Computed values

## Mn₄Fe₈GeSi₃ (R3m)
PBE results
largest spin moment on one atom: 2.550 μB

## YMn₂O₄ (I4₁/a)
PBE results
remark: not the ground state
largest spin moment on one atom: 2.847 μB
energy relative to the C2/c structure: -127.4 meV/atom

## MnPbSnO₅ (C2/m)
r2SCAN results
largest spin moment on one atom: 2.820 μB

## Ba₅Nb₄MnO₁₅ (R-3m)
PBE+U results
largest spin moment on one atom: 4.580 μB

## MnSO4 (Cmcm), spins ferromagnetic
HSEsol results
largest spin moment on one atom: 4.616 μB
observed: MnSO4 (orthorhombic, Cmcm): ordered moment 4.8 μB (for Mn, 4.2 K)

## CdMnSSe (R3m)
PBE results
remark: not the ground state
largest spin moment on one atom: 4.266 μB

## ThMnSe3 (Cmcm)
HSE06 results
remark: not the ground state
largest spin moment on one atom: 4.354 μB

## PbMnI₄ (R-3m)
PBE+D3(BJ) results
largest spin moment on one atom: 4.472 μB

## NaMn₄AgO₈ (Pc)
PBE+U results
largest spin moment on one atom: 3.900 μB

## VHf₂S₃Se₃ (P3m1)
HSE06 results
largest spin moment on one atom: 1.412 μB

## LaNdCrO₄ (I4mm)
PBEsol results
largest spin moment on one atom: 3.339 μB

## AgInV₂O₆ (P4/mmm)
PBE results
remark: doubtful
largest spin moment on one atom: 0.409 μB

## rutile-type CoF₂
r2SCAN+rVV10 results
largest spin moment on one atom: 2.610 μB
observed: ordered moment 2.57 μB (for Co, at a low temperature)

## Ba₂YVO₆ (Fm-3m)
r2SCAN results
largest spin moment on one atom: 0.000 μB

## Tl₂Mn₂O₃ (P4₃2₁2)
PBE+U results
largest spin moment on one atom: 4.510 μB

## BaMnGe₂O₇ (Cmcm)
PBE+U results
largest spin moment on one atom: 2.750 μB

## pyrochlore Hg₂Ni₂OF₆
r2SCAN results
largest spin moment on one atom: 1.760 μB

## CaMnF₄ (I4/mcm)
PBEsol results
largest spin moment on one atom: 4.138 μB

## Ca₂Mn₂N (P4/mmm), +1% (001) biaxial strain
r2SCAN+rVV10 results
remark: doubtful: differences from other cells or methods may come from unequal k-meshes, smearings or other settings
largest spin moment on one atom: 4.188 μB

## Fe2InO4 (R-3m), spins alternating (10-10) planes
PBEsol results
largest spin moment on one atom: 3.504 μB

## SrCr₂SnO₆ (Amm2)
r2SCAN results
largest spin moment on one atom: 2.640 μB

## MnCl₂ (C2/m)
PBE results
largest spin moment on one atom: 4.336 μB

## ZnCo₄O₇ (C2/c)
r2SCAN results
largest spin moment on one atom: 2.840 μB

## WVMo₂Te₈ (P3m1)
r2SCAN results
largest spin moment on one atom: 1.202 μB